First-principles data

Q: What does DFT-PBEsol give for cubic Laves phase Co₂Nb?
A: The formation energy is -0.17 eV/atom.
Experimentally, it has a formation enthalpy of -13.7 kcal/mol (298 K).

Q: What does DFT-r2SCAN give for CoSe₃V [#11]?
A: The mean distance from Se to its 3 nearest neighbours is 2.410 Å.

Q: What does DFT-PBEsol give for orthorhombic chromium monoboride?
A: The volume is 8.1 Å³/atom.
As measured, CrB (Cmcm) has a volume of 8.55 Å³/atom (diffraction).

Q: What does DFT-HSE06 give for Ru2P2SeS [P-1] (4 + 4 superlattice)?
A: The calculated band gap is 1.08 eV.

Task: estimate the DFT-r2SCAN result for SrMgNi2Si2 [P-3m1].
Answer: formation energy -0.51 eV/atom

Q: What does rMS-RPBEl give for FeRuSi₄ [#123] ((1+1) SL)?
A: The volume is 13.3 Å³/atom.

Q: What does DFT-PBEsol give for AgAsMg [#129]?
A: The density of states within about 0.4 eV of the Fermi level is 0.106 states/eV per atom, the shear modulus (Hill average) is 27.63 GPa, the Young's modulus (Hill average) is 74.03 GPa, the elastic constant C11 is 117.9 GPa, the elastic constant C12 is 41.28 GPa and the elastic constant C13 is 64.97 GPa.

Q: What does SevenNet-0 (machine-learned potential) give for CoNb₃ [#223]?
A: The formation energy is -0.02 eV/atom.

Task: estimate the rMS-RPBEl result for Al₂GaHf₂W [#12].
Answer: calculated band gap 0.00 eV

Q: What does GFN1-xTB (tight binding) give for 3R-tungsten diselenide [#160] (remark: doubtful: it relaxed to a cell whose proportions differ from the given one's by over 8%)?
A: The elastic constant C44 is 17.95 GPa and the Poisson's ratio (Hill average) is 0.206.

Q: What does DFT-PBEsol give for C₄Cu₂KRb [#123] ((2+2) SL)?
A: The hole mass (harmonic mean over directions) is 0.995 m_e.

Task: estimate the LAK result for Zr8Co2IrPt [P422] (1 + 1 superlattice).
Answer: calculated band gap 0.00 eV

Task: estimate the MACE-MPA-0 (machine-learned potential) result for CaGeNiPdSi [#129] ((1+1) SL).
Answer: bulk modulus 90 GPa

Task: estimate the MACE-MPA-0 (machine-learned potential) result for AsMo₂P [#25] ((2+2) SL).
Answer: formation energy -0.42 eV/atom

Q: What does DFT-r2SCAN give for Al₂AsSb [#164] ((2+2) SL)?
A: The elastic Debye temperature is 289.5 K.

Q: What does DFT-PBEsol give for CdPb₂Se₃ [#71]?
A: The bulk modulus is 58 GPa.

Task: estimate the MACE-MPA-0 (machine-learned potential) result for Ti3Sn [Pm-3n].
Answer: formation energy -0.31 eV/atom

Q: What does DFT-PBEsol give for Co3Ni3Pt2 [Pmmn] (2 + 2 superlattice)?
A: The formation energy is -0.07 eV/atom.

Q: What does DFT-r2SCAN give for Ti2Pd2SiGe [Pmn21]?
A: The density is 7.507 g/cm³, the mean distance to the nearest neighbour is 2.503 Å, the lattice constant a is 3.803 Å, the lattice constant b is 6.378 Å, the lattice constant c is 7.464 Å and the mean distance from Pd to its 4 nearest neighbours is 2.476 Å.

Task: estimate the DFT-HSE06 result for AgAlBrGaS₃ [#8] ((1+1) SL).
Answer: formation energy -0.88 eV/atom

Task: estimate the DFT-r2SCAN result for AsGa₂P [#29] ((2+2) SL).
Answer: hole mass (harmonic mean over directions) 0.220 m_e

Task: estimate the DFT-HSE06 result for AgLuTe₂ [#164].
Answer: formation energy -1.04 eV/atom

Q: What does DFT-PBEsol give for hübnerite (manganese(II) tungstate) (remark: not the ground state)?
A: The mean electron effective mass is 1.60 m_e.

Task: estimate the DFT-r2SCAN result for AsBGeSi [#24] ((1+1) SL).
Answer: volume 17.0 Å³/atom

Task: estimate the PET-OMat-S (machine-learned potential) result for Ca2PtRhSi2 [P21/m] (2 + 2 superlattice).
Answer: formation energy -0.81 eV/atom

Task: estimate the DFT-HSE06 result for AgAuPt₆ [#123] ((1+1) SL).
Answer: density of states within about 0.4 eV of the Fermi level 0.630 states/eV per atom

Task: estimate the DFT-PBEsol result for Zr3N [R-3c].
Answer: volume 17.7 Å³/atom

Q: What does DFT-PBEsol give for CsPZn [#194]?
A: The volume is 27.4 Å³/atom.

Q: What does MEAM (force field) give for FeMnNi₂ [#123] ((1+1) SL) (remark: not the ground state)?
A: The elastic constant C44 is 79.38 GPa, the Poisson's ratio (Hill average) is 0.326, the longitudinal speed of sound in a polycrystal is 5.615 km/s, the transverse speed of sound in a polycrystal is 2.851 km/s and the elastic Debye temperature is 420.3 K.

Task: estimate the DFT-HSE06 result for CuIrTi₄ [#123].
Answer: density of states within about 0.4 eV of the Fermi level 0.413 states/eV per atom

Task: estimate the DFT-r2SCAN result for VPdAu [Pmmn] (2 + 2 superlattice).
Answer: density of states within about 0.4 eV of the Fermi level 0.798 states/eV per atom

Q: What does DFT (LDA) give for Al₂AsBiCs₂H₂ [#156] ((1+1) SL)?
A: The bulk modulus is 33 GPa.